Computed values

Task: estimate the DFT-PBEsol result for La4PtSeS2 in Cmmm.
Answer: cell volume per atom 26.0 A^3/atom

When ScF3 (Pm-3m) is measured, the volume is 16.15 Å³/atom (300 K, diffraction).
Task: estimate the PET-MAD-S 1.6 (machine-learned potential) result for ScF3 (scandium trifluoride) in P63/mmc.
Answer: cell volume per atom 9.9 A^3/atom

Q: What does DFT-PBEsol give for CsMnCoCl6 in P312?
A: The magnetic moment is 0.56 μ_B/atom.

Q: What does DFT-r2SCAN give for PbBeSTe in I-4m2?
A: The density ρ is 6.193 g/cc, the mean nearest-neighbour distance is 2.427 angstrom, the lattice constant a is 6.174 angstrom, the cell length c is 10.57 angstrom and the average Be-site bond length (6 nearest neighbors) is 2.817 angstrom.

Q: What does DFT-r2SCAN give for Li3AsSSe3 in Cc?
A: The cell volume per atom is 19.3 A^3/atom.

Measurements on C22H8S6 (P-1) find a = 3.894, b = 14.334, c = 16.551 Å (single crystal, 298 K, single-crystal X-ray diffraction, on the paper's own axes).
Task: estimate the r²SCAN+D3(BJ) result for C22H8S6 in P-1 (1 GPa).
Answer: lattice constant a 3.766 angstrom, lattice parameter b 13.44 angstrom, cell length c 16.55 angstrom, density ρ 1.915 g/cc, mean nearest-neighbour distance 1.311 angstrom and minimum first-shell distance around H 1.080 angstrom

Task: estimate the DFT-HSE06 result for LiLuS2 in R-3m (-1.5% biaxial strain in the (0001) plane).
Answer: calculated min. direct gap 4.181 eV, reciprocal of the direction-averaged inverse hole effective mass 0.591 m₀, E(ε) − E(0) 4.172 meV/atom and average in-plane stress (tensile positive) -2.341 GPa

Task: estimate the DFT-PBEsol result for Ru3Ni in Cmmm (on the lattice of Fe3Ni).
Answer: calculated band gap Eg 0.00 eV